First-principles data

1. C15 Co2Zr (Fd-3m), [001] axis strained uniaxially by +1.6%: SevenNet-0 (machine-learned potential) volume 13.9 Å3/atom [measured: unstrained Co2Zr (Fd-3m): volume 13.89 Å³/atom (diffraction)]
2. Zn2CaP2 (P-3m1), [11-20] axis strained uniaxially by +3%: DFT-r2SCAN volume 19.3 Å3/atom [measured: unstrained Zn2CaP2 (P-3m1): volume 19.31 Å³/atom (diffraction)]
3. In3CuNi2 (Cmmm): DFT-r2SCAN intrinsic resistivity at 300 K 7.4 μΩ-cm
4. Zr2PSeS (P2/m): optPBE-vdW enthalpy of formation -1.50 eV atom⁻¹